DFT results

tetragonal Cs2MoF5 in P4/mmm, (001) biaxial strain, ε = +0.75% | r2SCAN+D3(BJ)-ATM (remark: not the ground state) | maximum local spin moment 1.945 Bohr magnetons | strain energy 0.296 meV atom⁻¹ | half-trace of the in-plane stress tensor (compression negative) 0.273 GPa
α-O | rVV10 | maximum local spin moment 0.645 Bohr magnetons
rhombohedral CdMn2TiO6 in R3 | N12-SX | maximum local spin moment 4.456 Bohr magnetons
trigonal CsNaMoCl6 in P312, under biaxial strain of +2.4% in the (0001) plane, other dimensions fixed | r2SCAN+rVV10 | maximum local spin moment 1.526 Bohr magnetons
rhombohedral NiPtF6 in R-3, (10-10) biaxial strain, ε = +0.75% | B1WC | maximum local spin moment 1.760 Bohr magnetons
tetragonal La2Mn2O3Te2 in I4/mmm, under biaxial strain of -2.4% in the (100) plane, other dimensions fixed | PBEsol | maximum local spin moment 3.634 Bohr magnetons | strain energy 11.96 meV atom⁻¹ | half-trace of the in-plane stress tensor (compression negative) -4.533 GPa
rhombohedral NaRuF6 in R-3, (0001) biaxial strain, ε = +1% | r2SCAN+SOC | maximum local spin moment 2.182 Bohr magnetons | maximum magnitude of the site-projected orbital moment 0.032 Bohr magnetons
cubic Ba2MnTeO6 in Fm-3m | HSE12 (remark: not the ground state) | maximum local spin moment 4.464 Bohr magnetons [measured: ordered moment 4.34 μB (for Mn, 2.1 K, neutron powder diffraction)]